Calculated properties

Al$_4$TaC$_4$ (P$\bar{3}$m1)
functional: DFT (PBE)
energy of formation: -0.2 eV/atom

Ba$_4$GdAs$_2$P$_2$ (Cmce)
functional: PBE+U
energy of formation: -1.1 eV/atom

CaMnS2 (R3m)
functional: DFT (PBEsol)
remark: not the ground state
energy of formation: -1.1 eV/atom

BeS (Fm-3m)
functional: PET-OMAD-S+D3(BJ) (machine-learned potential)
energy of formation: -0.7 eV/atom
experiment: BeS (F-43m): formation enthalpy -233 kJ/mol (298 K, thermochemical tables)

Hf$_2$Si$_2$PI (P4mm)
functional: revPBE
energy of formation: -0.6 eV/atom

MgSnSeTe (P4/mmm)
functional: vdW-DF-cx
energy of formation: -0.7 eV/atom

ordered Cs$_{0.5}$Li$_{0.5}$AuCl$_3$ (I$\bar{4}$m2)
functional: SevenNet-0 (machine-learned potential)
energy of formation: -0.9 eV/atom

Ir4Ga3Si (Im-3m)
functional: PET-MAD-S 1.6 (machine-learned potential)
energy of formation: -0.4 eV/atom

Li6CoCl8 (Fm-3m)
functional: DFT (PBEsol)
energy of formation: -1.6 eV/atom

ordered LiTa$_{0.5}$Nb$_{0.5}$O$_3$ (R3)
functional: revPBE
remark: doubtful: it includes the strain energy of another functional's geometry
energy of formation: -2.5 eV/atom

YPb$_2$NbO$_6$ (P4/mmm)
functional: DFT (r2SCAN)
energy of formation: -2.4 eV/atom

HfO2 (P42/nmc)
functional: MACE-MPA-0+D3(BJ) (machine-learned potential)
energy of formation: -3.8 eV/atom
experiment: HfO2 (phase not stated): formation enthalpy -271 kcal/mol (298 K)